Compound, Symmetry, System, Theory, Remark, Result, measured
Al2 N3 Sc1, "P3m1, #156", +3% uniaxial strain parallel to [0001], PBEsol, doubtful, hole effective mass (harmonic mean over directions) 0.992 m0, -
zinc-blende GaP, F-43m, -, PBE+D3(BJ), -, hole effective mass (harmonic mean over directions) 0.206 m0, hole mass = 0.5 m_e (mean value)
zincite (ZnO), -, "(0001) biaxial strain, ε = -1%", PBEsol, -, hole effective mass (harmonic mean over directions) 0.409 m0; Voigt–Reuss–Hill shear modulus 38.59 GPa; isotropic Young's modulus in the Voigt–Reuss–Hill (VRH) scheme 106.8 GPa; single-crystal elastic constant C11 204.6 GPa; single-crystal elastic constant C12 130.7 GPa, "unstrained ZnO (P63mc): shear modulus = 44.2 GPa, Young's modulus = 120 GPa (303 K), C11 = 207 GPa (300 K); unstrained ZnO (wurtzite, P63mc): hole mass = 0.59 m_e (single value), C12 = 117 GPa (298 K)"
Al3PSb2, I-4m2, +1.12% shear strain between [001] and [100], PBEsol, -, hole effective mass (harmonic mean over directions) 0.209 m0; E_strained − E_unstrained 0.415 meV atom⁻¹; σ_shear 0.456 GPa, -
ordered Mg0.5Hg0.5S, "P-4m2, #115", "(001) biaxial strain, ε = -2%", r²SCAN, -, hole effective mass (harmonic mean over directions) 0.424 m0; E_strained − E_unstrained 3.090 meV atom⁻¹; mean in-plane stress σ∥ (positive = tensile) -1.014 GPa, -
ordered Mg0.5Zn0.5Se, "P3m1, #156", "(0001)-plane biaxial strain: +2%, cell clamped out of plane", MS2, -, hole effective mass (harmonic mean over directions) 0.391 m0, -
Lu3 Ni4 Sb4 Y1, "P-43m, #215", -, LDA, doubtful: the gap is so narrow that the bands may be inverted, hole effective mass (harmonic mean over directions) 0.253 m0, -
rock-salt LiH, -, -, PBE, -, hole effective mass (harmonic mean over directions) 0.422 m0; Voigt–Reuss–Hill shear modulus 43.29 GPa; isotropic Young's modulus in the Voigt–Reuss–Hill (VRH) scheme 93.17 GPa; single-crystal elastic constant C11 84.75 GPa; single-crystal elastic constant C12 12.55 GPa, "shear modulus = 35 GPa (polycrystal, 298 K, 7Li isotope, ultrasound), Young's modulus = 76 GPa (polycrystal, 298 K, 7Li isotope, ultrasound), C11 = 63.6 GPa (single crystal, ultrasonic sound velocity), C12 = 14.93 GPa (single crystal, 298 K, 7Li isotope, adiabatic)"
In1 Na1 Se2, "R-3m, #166", -, PBEsol, -, hole effective mass (harmonic mean over directions) 0.581 m0; Voigt–Reuss–Hill shear modulus 25.14 GPa; isotropic Young's modulus in the Voigt–Reuss–Hill (VRH) scheme 62.88 GPa; single-crystal elastic constant C11 88.32 GPa; single-crystal elastic constant C12 29.76 GPa, -
zinc-blende AlP, -, "(001) biaxial strain, ε = +3%", PBEsol, -, hole effective mass (harmonic mean over directions) 0.326 m0; E_strained − E_unstrained 13.56 meV atom⁻¹; mean in-plane stress σ∥ (positive = tensile) 3.440 GPa, -
alpha-NaFeO2-type KBiS2, -, same cell size and shape as TlBiS2, revPBE, doubtful, hole effective mass (harmonic mean over directions) 1.727 m0, -
NaNCO, R3m, -, PBEsol, -, hole effective mass (harmonic mean over directions) 2.442 m0; single-crystal elastic constant C11 35.12 GPa; single-crystal elastic constant C12 13.10 GPa; single-crystal elastic constant C13 20.40 GPa; single-crystal elastic constant C33 90.75 GPa, -
Br4 K2 Pt1, "P4/mmm, #123", "(001)-plane biaxial strain: +2%, cell clamped out of plane", LAK, doubtful, hole effective mass (harmonic mean over directions) 2.374 m0, -
rock-salt CaSe, -, -, PBEsol, -, hole effective mass (harmonic mean over directions) 0.377 m0; Voigt–Reuss–Hill shear modulus 34.62 GPa; isotropic Young's modulus in the Voigt–Reuss–Hill (VRH) scheme 85.00 GPa; single-crystal elastic constant C11 118.3 GPa; single-crystal elastic constant C12 18.84 GPa, -
zinc-blende InP, "F-43m, #216", under 6 GPa pressure, PBEsol+D3(BJ), -, hole effective mass (harmonic mean over directions) 0.172 m0, InP (F-43m) at ambient pressure: hole mass = 0.4 m_e (298 K)
NaCl-type KH, -, -, PBEsol+D3, -, hole effective mass (harmonic mean over directions) 1.047 m0, -
zinc-blende GaSb, "F-43m, #216", under 4 GPa pressure, LDA, -, hole effective mass (harmonic mean over directions) 0.075 m0, GaSb (F-43m) at ambient pressure: hole mass = 0.4 m_e (298 K)
cubic BAs, "F-43m, #216", "(001) biaxial strain, ε = +3%", revPBE, -, hole effective mass (harmonic mean over directions) 0.212 m0, -
ordered Sc0.5Ga0.5N, "R-3m, #166", -, LAK, -, hole effective mass (harmonic mean over directions) 0.683 m0, -
YScAlN3, P3m1, -, mBJ, -, hole effective mass (harmonic mean over directions) 0.509 m0, -
Sc3AlN4, I4/mmm, -0.5% biaxial strain in the (001) plane, LAK, -, hole effective mass (harmonic mean over directions) 0.370 m0, -
K1 O1, "P63/mmc, #194", -, PBEsol, doubtful, hole effective mass (harmonic mean over directions) 3.016 m0, -
tetragonal rutile SnO2, -, -, AM05, -, hole effective mass (harmonic mean over directions) 1.405 m0, -
Si2N2O, Cmc21, -, PBE+D3, -, hole effective mass (harmonic mean over directions) 2.245 m0, -
w-AlN, -, "(0001) biaxial strain, ε = +1%", LDA, -, hole effective mass (harmonic mean over directions) 0.672 m0; E_strained − E_unstrained 2.866 meV atom⁻¹; mean in-plane stress σ∥ (positive = tensile) 4.527 GPa, -
HfSiS4, I41/amd, -, TPSS, -, hole effective mass (harmonic mean over directions) 0.977 m0, -
rock-salt BaS, -, "(001) biaxial strain, ε = -0.5%", PBE+D3(BJ)+SOC, -, hole effective mass (harmonic mean over directions) 0.560 m0, -
thiogallate-type CdAl2S4, -, -, PW91, doubtful, hole effective mass (harmonic mean over directions) 2.070 m0, -
antifluorite Li2Se, -, under 2 GPa pressure, r2SCAN+SOC, -, hole effective mass (harmonic mean over directions) 0.585 m0, -
cubic K3Sb, -, -, MS2, doubtful, hole effective mass (harmonic mean over directions) 0.596 m0, -
Mg2GeO4, Fd-3m, "+2.25% biaxial strain in the (001) plane, other dimensions held", r²SCAN, doubtful, hole effective mass (harmonic mean over directions) 0.963 m0, -
Al3 As2 P1, "I-4m2, #119", -, PBEsol, -, hole effective mass (harmonic mean over directions) 0.268 m0; Voigt–Reuss–Hill shear modulus 41.46 GPa; isotropic Young's modulus in the Voigt–Reuss–Hill (VRH) scheme 105.4 GPa; single-crystal elastic constant C11 140.9 GPa; single-crystal elastic constant C12 32.33 GPa, -